CdSnSe<sub>2</sub> (P-6m2) | rVV10 | ΔE<sub>f</sub> -0.3 eV atom⁻¹
YMoSi (P4/nmm) | PBEsol (remark: doubtful: the cell is unstable against strain in DFT) | stiffness matrix element C11 147.7 GPa | stiffness matrix element C12 167.7 GPa | stiffness matrix element C13 69.35 GPa | stiffness matrix element C33 211.6 GPa | stiffness matrix element C44 80.55 GPa
Ga<sub>3</sub>ScAl<sub>2</sub>N<sub>6</sub> (P31m) | PET-OMat-S (machine-learned potential) | ΔE<sub>f</sub> -1.0 eV atom⁻¹
ordered Cd<sub>0.25</sub>Zn<sub>0.75</sub>O (Pm), (001) biaxial strain, ε<sub>∥</sub> = +3%, ε<sub>⊥</sub> = 0 | PET-MAD-S 1.6 (machine-learned potential) | elastic strain energy 19.56 meV per atom | ⟨σ<sub>∥</sub>⟩ (tension positive) 7.712 GPa
Li2TaVO6 (P4/m) | PET-OMat-S (machine-learned potential) | mean atomic volume 11 Å3/atom
Ru<sub>5</sub>Ni (P-6m2) | PBE | ΔE<sub>f</sub> 0.0 eV atom⁻¹
Bi<sub>2</sub>RuFeO<sub>6</sub> (R3) | PET-OMat-S (machine-learned potential) | bulk elastic modulus 104 GPa
CSi3 (P-4m2) | PBEsol | unit cell dimension a 3.410 Å | lattice parameter c 5.011 Å | crystal density 2.742 g/cc | nearest-neighbor distance averaged over all atoms 2.052 Å
hexagonal CdS | PBEsol | theoretical band-gap energy 1.0 eV; vs lab value: band gap = 2.5 eV (wurtzite, bulk)
Ti3C2Al (P63/mmc) | r2SCAN | electronic density of states near the Fermi level (within about 0.4 eV) 0.292 states/eV per atom
LaScO<sub>3</sub> (R-3c), under 6 GPa pressure | SCAN | hole conductivity effective mass (directional harmonic mean) 0.853 mₑ
Ru3PtRh2 (P3m1) | SCAN | total DOS at the Fermi energy 1.101 states/eV per atom
ReVS2Se2 (#187) | PBEsol | theoretical band-gap energy 0.0 eV
LiSnN (P6<sub>3</sub>mc) | r2SCAN | ΔE<sub>f</sub> -0.3 eV atom⁻¹
pyrochlore Lu2Hf2O7 (Fd-3m) | PBEsol | bulk elastic modulus 182 GPa
L10 PdFe (P4/mmm) | PBEsol | electronic density of states near the Fermi level (within about 0.2 eV) 0.637 states/eV per atom | average Fermi velocity 4.728 10⁵ m/s | spin polarisation in the vicinity of the Fermi level -57.43 % | highest spin moment of any atom 2.890 μB; vs lab value: ordered moment = 3.01 μB (for Fe, extrapolated from room temperature to 0 K, by neutron diffraction)